Formula & Space group & Theory & Result & experiment \\
\hline
triclinic La$_2$CrO$_6$ & P$\bar{1}$ & r2SCAN & theoretical VBM–CBM gap 2.2 eV & La2CrO6 (C2/c): band gap 2.39 eV (powder, diffuse reflectance absorption edge) \\
Fe5Si2S & R-3m & r2SCAN & magnetic moment per atom 0.2 μ_B/atom & - \\
orthorhombic Pd$_6$CuCd$_5$ (001) surface & Immm & r2SCAN & γ$_{surf}$ 1.1 J/m^2 & - \\
cubic Ba$_2$SrWO$_6$ & Fm$\bar{3}$m & diffusion Monte Carlo on cohesion (with LDA's fixed nodes) & cohesive energy E$_{coh}$ from diffusion quantum Monte Carlo 5.91 eV per atom & - \\